DFT results

- AgCuTl2S4 in I-4: MACE-MPA-0 (machine-learned potential) formation energy -0.19 eV atom⁻¹
- antiperovskite Sr3PbO: WC theoretical band gap E_g 0.00 eV
- Cu2CdSnO4 in #164: SevenNet-l3i5 (machine-learned potential) elastic stiffness coefficient c44 9.95 GPa, Poisson's ratio (Hill) 0.391, longitudinal acoustic velocity (polycrystalline average) 4.620 km/s, polycrystalline transverse sound velocity 1.952 km/s, Debye temperature derived from elastic moduli 265.4 K
- Ir4ZrGa3 in #229: LAK formation energy -0.57 eV atom⁻¹
- ordered In0.2Al0.8N in #166, -1.5% biaxial strain in the (0001) plane: mBJ harmonic mean of the directional hole effective masses 0.712 m₀
- ordered In0.5Ga0.5P in #31, +2% uniaxial strain along [100]: DFT-PBEsol electron effective mass m* 0.07 m₀; vs experiment: In0.5Ga0.5P (alloy, F-43m): electron mass 0.092 m_e (film, optically detected cyclotron resonance)
- Sn in #129, -1% uniaxial strain along [001]: DFT-PBEsol V/N 27.3 Å³/atom; vs experiment: unstrained Sn (I41/amd): volume 27.05 Å³/atom (diffraction)
- PbSeO3 in #11: r2SCAN+rVV10 theoretical band gap E_g 3.47 eV; vs experiment: band gap 3.17 eV